{"compound": "triclinic Ag6Mo10O33", "space_group": "P-1", "method": "BLYP", "remark": "it relaxed far from the starting structure", "average volume per atom [Å³/atom]": 16.3, "lab value": "volume = 13.71 Å³/atom (diffraction)"}
{"compound": "cubic BaSrTi2O6", "space_group": "Fm-3m", "method": "r2SCAN0", "E_form [eV/atom]": -3.47}
{"compound": "layered perovskite La2Ti2O7", "space_group": "P21", "method": "BLYP", "average volume per atom [Å³/atom]": 13.6, "lab value": "volume = 12.65 Å³/atom (diffraction)"}
{"compound": "hcp Zn", "method": "r2SCAN", "average volume per atom [Å³/atom]": 14.3, "lab value": "volume = 15.21 Å³/atom (diffraction)"}
{"compound": "orthorhombic CsSmGeSe4", "space_group": "P212121", "method": "PBE", "average volume per atom [Å³/atom]": 33.2, "lab value": "volume = 31.04 Å³/atom (298 K, diffraction)"}
{"compound": "diopside (CaMgSi2O6)", "space_group": "C2/c", "method": "PBE", "theoretical energy gap [eV]": 4.98}
{"compound": "rhombohedral CoTiO3", "space_group": "R-3", "method": "r2SCAN+rVV10", "remark": "the highest polar mode's", "TO(Γ) frequency [cm⁻¹]": 674}
{"compound": "Cs2CO3", "space_group": "P21/c", "method": "PET-OMATPES (a learned potential that was trained on r2SCAN), at its own relaxed structure and not DFT's", "average volume per atom [Å³/atom]": 21.1, "lab value": "volume = 21.21 Å³/atom (diffraction)"}
{"compound": "α-SnS", "method": "HSE06", "E_form [eV/atom]": -0.43, "lab value": "formation enthalpy = -24 kcal/mol (herzenbergite)"}
{"compound": "KInS2", "space_group": "C2/c", "method": "LAK", "length of lattice vector a [Å]": 11.158, "unit-cell parameter b [Å]": 11.155, "c-axis length [Å]": 14.995, "β angle [degrees]": 100.79}
{"compound": "monoclinic Hg3Se2Br2", "space_group": "C2/m", "system": "at the r2SCAN+rVV10 geometry", "method": "LC-ωPBE", "theoretical energy gap [eV]": 7.00, "lab value": "band gap = 2.22 eV (direct)"}
{"compound": "rhombohedral CsGeBr3", "space_group": "R3m", "method": "r2SCAN", "average volume per atom [Å³/atom]": 36.8}
{"compound": "beta-Ga2O3", "space_group": "C2/m", "system": "on the r2SCAN structure", "method": "G0W0@r2SCAN", "theoretical E_g^dir [eV]": 4.94, "lab value": "smallest direct gap = 4.9 eV (β, ARPES)"}
{"compound": "cubic BaB6", "space_group": "Pm-3m", "method": "HSEsol", "incompressibility [GPa]": 156}
{"compound": "tetragonal La3Si2", "space_group": "P4/mbm", "method": "HSE06+D3", "length of lattice vector a [Å]": 7.794, "c-axis length [Å]": 4.356, "lab value": "a = 7.87, c = 4.5 Å"}
{"compound": "wurtzite-derived ZnSiN2", "system": "geometry optimized with r2SCAN", "method": "HSE06 with spin-orbit coupling", "theoretical energy gap [eV]": 4.85}